Simulation summary

MgSn5O6 (P4mm, no. 99), -0.75% biaxial strain in the (001) plane | r2SCAN+D3(BJ) | ε_⊥ (normal to the (001) plane) 0.686 %
W2MoGeSi5 (Cm, no. 8), +1.5% uniaxial strain along [001] | PBE | volume per atom 14.1 Å³/atom
Be3La2P4 (P-6m2, no. 187), -0.75% biaxial strain in the (0001) plane | AM05 | strain energy per atom 1.328 meV per atom | average of the two in-plane principal stresses (tension taken as positive) -1.275 GPa
Zr3Hf3N8 (R-3m) | LDA (VWN) | calculated energy band gap 0.56 eV
Sr3Fe2O5 (Immm, no. 71), +1% biaxial strain in the (001) plane, other dimensions held | PBEsol | mean density of states in a window of roughly ±0.2 eV centred on E_F 0.510 states/eV per atom | spin polarization near the Fermi level -71.58 % | max. atomic spin moment m_s 2.144 μ_B | average of the two in-plane principal stresses (tension taken as positive) 2.571 GPa [experiment: unstrained Sr3Fe2O5 (Immm): ordered moment 2.76 μB (for Fe, 1.4 K, neutron powder diffraction)]
HfVN2 (P4/mmm) | SevenNet-0 (machine-learned potential) | E_f -1.31 eV/atom
NbCo2 (Fd-3m, no. 227) | PBEsol | mean density of states in a window of roughly ±0.2 eV centred on E_F 1.563 states/eV per atom
Li6SiCrO8 (Pm, no. 6) | PBE (remark: doubtful) | crystallographic density D_x 2.450 g/cm3 | average nearest-neighbor distance 1.747 angstrom | length of lattice vector a 4.998 angstrom | b lattice parameter 6.264 angstrom | unit cell dimension c 5.405 angstrom | conventional unit cell angle β 90.00 °